First-principles data

## Ga4P2AsSb (P-4m2)
HSE results
theoretical band gap: 1.31 eV

## Mg3Zr2 (#166), (0001) biaxial strain, ε = +2%
EAM (force field) results
E_strained − E_unstrained: 7.203 meV/atom
⟨σ∥⟩ (tension positive): 2.376 GPa

## Ag2HgGeTe3S (Cm)
HSE results
hole eff. mass (directional harmonic avg.): 0.206 mₑ
energy of mixing ΔE_mix (reference states: Ag2HgGeS4 and Ag2HgGeTe4, both in space group I-42m): 12.33 meV/atom

## alpha-titanium (#194)
r²SCAN results
volume per atom: 17.3 Å³ per atom
lab value: volume = 17.64 Å³/atom (diffraction)

## Ga3AlN3P (#160), under biaxial strain of +2% in the (0001) plane, other dimensions fixed
WC results
theoretical minimum vertical band gap: 0.304 eV

## PbAg2Se2 (#139)
PET-OMat-S (machine-learned potential) results
Voigt–Reuss–Hill shear modulus: 12.17 GPa
Young's modulus E in the Hill approximation: 33.90 GPa
elastic stiffness c11: 81.21 GPa
elastic stiffness c12: 44.30 GPa
elastic stiffness c13: 33.02 GPa
elastic stiffness c33: 91.39 GPa

## InAl2NP2 (#44), P = 2 GPa
GGA-PBEsol results
wavenumber of the lowest-lying optical phonon at the Brillouin zone centre (negative if imaginary): 122.6 1/cm
Tr(κL)/3 at 300 K: 27.34 W/m·K
isotropic average of the lattice thermal conductivity tensor at 300 K in the absence of isotopic disorder: 27.41 W/m·K

## chalcopyrite copper aluminium disulphide, (110) biaxial strain, ε = +3%
LDA results
E_strained − E_unstrained: 16.44 meV/atom
⟨σ∥⟩ (tension positive): 4.893 GPa

## ScNb2Mn3 (#123), P = 8 GPa
GGA-PBEsol results
volume per atom: 13.7 Å³ per atom

## zinc telluride (#186), P = 2 GPa
HSE results
theoretical band gap: 2.37 eV
lab value: ZnTe (F-43m) at ambient pressure: band gap = 2.39 eV (2 K)

## NiW3B4 (#8), [100], [010] shear strain component = +5.4%
r²SCAN results
wavenumber of the lowest-lying optical phonon at the Brillouin zone centre (negative if imaginary): 99.55 1/cm

## ZrRh2Li (#123)
GGA-PBEsol results
wavenumber of the lowest-lying optical phonon at the Brillouin zone centre (negative if imaginary): 121.8 1/cm

## IrPSe (P213)
LDA results
remark: without LO-TO splitting
top zone-centre optical mode: 428 1/cm

## Ca2MgAsClI2 (#6)
r²SCAN results
volume per atom: 37.0 Å³ per atom

## Hf4V3MoGa4 (#121)
r²SCAN results
formation enthalpy: -0.43 eV per atom

## Fe3Ni5 (#10)
GGA-PBEsol results
theoretical band gap: 0.00 eV